First-principles data

Crystal	Symmetry	Theory	Remark	Compression modulus [GPa]	measured
La₃NbO₇	C222₁	DFT (PBEsol)	-	111	-
Rh₅NiIn₆	P2/m	DFT (PBEsol)	-	168	-
Cs₂SnBr₄I₂	I4/mmm	PET-OMat-S+D3(BJ) (machine-learned potential)	-	12	-
MnCu2Zn6	C2/m	PET-OMat-S (machine-learned potential)	not the ground state	91	-
Sr₄AsPClBr	P2/m	DFT (PBEsol)	-	32	-
Hf3TiS8	R-3m	MACE-MPA-0 (machine-learned potential)	-	50	-
CdSnAsSb	Cm	r2SCAN meta-GGA	-	44	-
Ag₄ZnCdSi₂S₄Se₄	P1	MACE-MPA-0 (machine-learned potential)	-	49	-
Sr₃CaZn₄O₈	Pm	rigid-ion Morse (force field)	-	93	-
Pb₆S₂Te₃Se	Cm	MACE-MPA-0 (machine-learned potential)	-	36	-
AlSb	F-43m	AFQMC	-	63	bulk modulus 58.2 GPa (zincblende)
Mg₆Hg₄SeSTe₈	Pm	DFT (PBEsol)	-	40	-
La2CuSi2	C2/m	DFT (PBEsol)	-	75	-
Ti₄CoIr₃As₄	P-43m	DFT (PBEsol)	-	184	-
KRb2SnPbCl8	P-1	MACE-MPA-0 (machine-learned potential)	-	7	-
Te	C2	rVV10	-	28	Te (P3221): bulk modulus 19 GPa
Zr3TiCo4Ge4	Cm	PET-OMat-S (machine-learned potential)	-	141	-
ZrV₆MnFe	Cm	DFT (PBEsol)	-	197	-
TiNbGe₂Si₂	C2	MACE-MPA-0 (machine-learned potential)	-	173	-
Sr₂HfZrO₆	P4/m	SevenNet-0 (machine-learned potential)	-	152	-
Al3GaP3Sb	Amm2	HSE06 hybrid DFT	-	79	-
LiFeTi₂O₆	R3	r2SCAN meta-GGA	not the ground state	163	-
TaMo₁₀	C2/m	EAM (force field)	-	260	-
Li2MgSnSe2S2	Pc	SevenNet-0 (machine-learned potential)	-	31	-
Mg5Ga4Al4	I4/m	DFT (PBEsol)	-	57	-
In₃As₂P	Cmc2₁	SOGGA	-	60	-
Al8P5As3	Cm	DFT (PBEsol)	-	81	-
Co5Ni4Ag3	Cm	MACE-MPA-0 (machine-learned potential)	-	145	-
Hf₂Pt₂InSb	I-42d	DFT (PBEsol)	-	150	-
BaInAs	Pnma	PET-OMat-S (machine-learned potential)	-	33	-
Pt₃In₈Ga	Pm-3m	MACE-MPA-0 (machine-learned potential)	-	67	-
Pt7Cu5	C2/m	DFT (PBEsol)	-	236	-